LDA gives InAl3N2As2 (space group Cm) a ΔH_f of -0.5 eV/atom.

MACE-MPA-0 (machine-learned potential) gives LaRuBiO6 (space group P312) a V/N of 15 Å³/atom.

LDA predicts that Pb4CdSTe4 (space group R-3m) ([1-100] axis strained by +3%, remaining dimensions unchanged) has a theoretical bandgap of 0.3 eV.

OFR2 gives A15 trichromium silicide a ΔH_f of -0.3 eV/atom. In the lab, it shows a formation enthalpy of -33 kcal/mol (298 K).

HSE06 predicts that strontium aluminate (space group Pnma) (at p = 2.5 GPa) has a theoretical lowest direct bandgap of 6.288 eV. Experimentally, SrAl2O4 (P21) at ambient pressure has a band gap of 6.5 eV.

LDA gives InGaPBi (space group Cc) a ΔH_f of -0.1 eV/atom.

PBEsol gives Cd3ZnS2Te2 (space group R3m) a ΔH_f of -0.5 eV/atom.

LDA predicts that AlN (space group F-43m) (-1% biaxial strain in the (001) plane) has a V/N of 10 Å³/atom. In the lab, unstrained AlN (P63mc) shows a volume of 10.43 Å³/atom (diffraction).

r2SCAN+rVV10 predicts that RuNiAgAl2 (space group I4mm) has a V/N of 13 Å³/atom.

r2SCAN predicts that palladium diphosphide (space group C2/c) (ε_[001] = -0.8%, uniaxial) has a V/N of 17 Å³/atom.

PBE0 gives CdSiN2 (space group I-42d) a theoretical lowest direct bandgap of 4.324 eV.

PBEsol gives ZrNbSe4 (space group I-4m2) (ε_[001] = -0.5%, uniaxial) a density of electronic states g(E) within roughly 0.2 eV on either side of the Fermi level of 0.388 states/eV per atom, an orientationally averaged unscreened plasma frequency of 3.082 eV, an ω_p (basal plane) of 3.367 eV, an orientation-averaged ρλ product of 24.93 10⁻¹⁶ Ω m², a (ρλ)_ab of 21.09 10⁻¹⁶ Ω m² and a ρλ product along [001] of 39.27 10⁻¹⁶ Ω m².

r2SCAN+SOC predicts that MgCd2Zn4O7 (space group Cm) (+1% (001) biaxial strain) has a theoretical bandgap of 1.2 eV.

PBEsol0 predicts that isokite (CaMgPO4F) has a V/N of 11 Å³/atom.

PBEsol predicts that ZnGa2Se2 (space group R-3m) has a C13 of 8.71 GPa, a C33 of 19.38 GPa, a C44 of 3.46 GPa and a Poisson's ratio (Voigt–Reuss–Hill average) of 0.290.

r2SCAN gives LuRh2PtB (space group P4/mmm) a ΔH_f of -0.9 eV/atom.

LDA gives MnSF (space group P3m1) (remark: not the ground state) a density of electronic states g(E) within roughly 0.2 eV on either side of the Fermi level of 0.554 states/eV per atom, an average electron speed at the Fermi level of 2.056 10⁵ m/s, a spin polarization ratio near the Fermi energy of 58.97 % and a highest spin moment of any atom of 3.506 μB.

DD-RSH-CAM gives LaSc2Br3At6 (space group Cm) a theoretical lowest direct bandgap of 2.494 eV.

SevenNet-0 (machine-learned potential) gives Sc6TaSbO2 (space group Fm-3m) a v_L (polycrystal) of 6.021 km/s, a speed of sound (shear waves, polycrystal) of 2.874 km/s and a Debye temperature derived from elastic moduli of 367.3 K.

r2SCAN predicts that PtPd4Bi (space group C2/m) has a lattice constant a of 4.946 Å, a unit cell dimension b of 8.579 Å, a lattice parameter c of 4.905 Å, a density of 13.96 g/cc, an average nearest-neighbor distance ⟨d_NN⟩ of 2.827 Å and an average distance from Pt to its 12 nearest neighbors of 2.852 Å.

PET-OMat-S (machine-learned potential) predicts that SrZrSO6 (space group P312) has a V/N of 13 Å³/atom.

r2SCAN+D3(BJ) predicts that Ga2SeS (space group P3m1) (+0.5% uniaxial strain along [1-100]) has an average strain perpendicular to the loading direction of -0.117 %.

SevenNet-0 (machine-learned potential) gives TlHGeF6 (space group P1) a frequency of the lowest Γ-point optical mode (negative values denote imaginary frequencies) of 41.37 cm⁻¹.

MACE-MPA-0 (machine-learned potential) gives BaLaCuO4 (space group I4mm) a frequency of the lowest Γ-point optical mode (negative values denote imaginary frequencies) of 85.13 cm⁻¹.

PBEsol gives Rb2MgICl3 (space group Immm) (remark: doubtful: the cell and its end members may not have kept one structure) a formation energy referenced to the I4/mmm phases of Rb2MgI4 and Rb2MgCl4 of 65.35 meV per atom.

HSE06 gives Sc2CF2 (space group P-3m1) a theoretical bandgap of 1.9 eV.

HSE06+D3 gives N (space group P42/mnm) (at 2 GPa) a lattice parameter c of 4.925 Å, a density of 1.403 g/cc and an average nearest-neighbor distance ⟨d_NN⟩ of 1.101 Å. In the lab, N2 (α, cubic, Pa-3) at ambient pressure shows a density of 1.02 g/cm³ (X-ray).

r2SCAN+rVV10 gives ordered GaTe0.5S0.5 (space group R3m) an electron effective mass of 0.20 m₀.

r2SCAN gives SnCd3Te4 (space group I-42m) a density of 5.289 g/cc, an average nearest-neighbor distance ⟨d_NN⟩ of 2.879 Å, a lattice constant a of 6.729 Å, a lattice parameter c of 13.40 Å and an average Sn-site bond length (4 nearest neighbors) of 3.090 Å.

r2SCAN predicts that DyV2O6 (space group P-31m) has a V/N of 12 Å³/atom.

mBEEF predicts that HfRePtSe6 (space group P3m1) (fixed HfZrPtSe6 cell) has a theoretical bandgap of 0.0 eV.

PBEsol gives Cu2AlBS4 (space group I-4) a theoretical bandgap of 1.8 eV.